Simulation summary

indium vanadium selenide (In₃VSe₄) in I-43m by TM => ΔHf -0.41 eV/atom
wurtzite AlN in P63mc, +1% uniaxial strain along [0001], other dimensions held by PET-OMat-S (machine-learned potential) (remark: without LO-TO splitting) => highest-frequency Γ mode without LO–TO splitting 697 cm^-1; vs experiment: AlN (F-43m): highest zone-centre phonon 646 cm⁻¹ (film, infrared spectroscopic ellipsometry)
In₂C₃N₆ in C2/m, ε_[100] = +1.5%, uniaxial by DFT (PBEsol) => strain energy per atom 0.516 meV/atom, tension-positive uniaxial stress 0.964 GPa
aluminum lead oxide (AlPbO₃) in P-31m, ε_[11-20] = -1%, uniaxial by HSE06 hybrid DFT => theoretical electronic band gap 1.48 eV
strontium calcium nitride (SrCa₂N₂) in P-3m1 by DFT (PBEsol) => elastic stiffness constant C13 52.61 GPa, elastic stiffness constant C33 74.98 GPa, elastic stiffness constant C44 49.59 GPa, νH 0.308, longitudinal wave velocity of the polycrystalline aggregate 5.539 km/s, S-wave velocity of the polycrystalline material 2.919 km/s
intermetallic BaNi₃ in R-3m, ε_[0001] = +1%, uniaxial by DFT-LDA => volume per atom 18.1 Å³ per atom
Pd3Zn in Pm-3m by revTPSS (remark: doubtful) => DOS near EF (about ±0.2 eV) 0.937 states/eV per atom, average Fermi velocity 3.314 10⁵ m/s
Hf3TiCN3 in P4/mmm, on the lattice of Hf3ZrCN3 by r²SCAN+D3(BJ)-ATM+SOC => DOS near EF (about ±0.2 eV) 0.323 states/eV per atom